With r2SCAN+U, we obtain for triclinic AgV$_{2}$O$_{6}$ (space group No. 2) a calculated direct band gap of 0.62 eV.
With HSE06 hybrid DFT, we obtain for wurtzite InN a calculated direct band gap of 0.67 eV and a calculated energy gap including spin-orbit interaction of 0.67 eV. When it is measured, the band gap is 0.7 eV (approximate) and the band gap is 0.7 eV (photoluminescence).